First-principles data

PBEsol gives Ga4AlP3As2 (space group R3m) a calculated band gap of 1.10 eV.

LDA gives Ba2Pt3 (space group P-3m1, trigonal) a calculated band gap of 0.00 eV.

HSE06 gives wurtzite CdTe (at 4 GPa) a calculated band gap of 1.85 eV. When CdTe (wurtzite, P63mc) is measured, the band gap is 1.53 eV (nanostructure, micro-photoluminescence).

HSE06+D3(BJ) gives RuSe2 (space group C2/m, monoclinic) (remark: doubtful: the gap is so narrow that the bands may be crossed or inverted) a calculated band gap of 0.07 eV. Measurements on RuSe2 (Pa-3) find an optical gap of 1.0 eV (298 K).

rVV10 gives In2PbBr6 (space group R3, rhombohedral) a calculated band gap of 1.55 eV.

r2SCAN+SOC predicts that Ca2PdAl3 (space group R-3m, rhombohedral) has a calculated band gap of 0.00 eV.

B3LYP+SOC gives Li2CdI4 (space group I-42m) a calculated band gap of 3.96 eV.

HSE06 predicts that stannite Cu2CdSnSe4 (space group I-42m, tetragonal) (-3.6% biaxial strain in (100), no Poisson relaxation) has a calculated band gap of 0.79 eV. Experimentally, unstrained Cu2CdSnSe4 (stannite, I-42m) has a band gap of 0.94 eV (direct).

r2SCAN gives Ca6Se5 (space group C2/m) a calculated band gap of 0.54 eV.

RS-DDH gives InGaP2 (space group R3m) a calculated band gap of 1.52 eV. When InGaP2 (phase not stated) is measured, the band gap is 1.86 eV (lattice-matched to GaAs; varies with ordering).

optB88-vdW gives YAlO3 (space group R32, rhombohedral) a calculated band gap of 4.26 eV.

mTASK gives GaAlS2Se (space group Cm, monoclinic) a calculated band gap of 3.39 eV.